Compound  Space group  System  Theory  Volume [Å^3/atom]  experiment
ordered Ge0.125Si0.875  No. 146  -  PET-MAD-S 1.6 (machine-learned potential)  18.6  -
Ru3RhCo2Al6  No. 65  +0.8% equibiaxial strain in (001)  DFT (PBEsol)  12.8  -
LiCdIn2  No. 216  -  PET-MAD-S 1.6 (machine-learned potential)  22.3  -
ordered Sn0.125Si0.375Ge0.5  No. 38  P = 1 GPa  DFT (PBE)  23.5  -
zinc-blende InP  F-43m  +2% biaxial strain in the (001) plane  CHGNet 0.3.0 (machine-learned potential)  26.6  unstrained InP (F-43m): volume 25.27 Å³/atom (diffraction)
CdSn2ZnO4  I4mm  -  PBE+D3  17.8  -
KCo2As2  No. 139  -  PET-OMat-S (machine-learned potential)  19.7  -
SrTiPt2Ga2  No. 44  P = 0.5 GPa  r2SCAN meta-GGA  19.5  -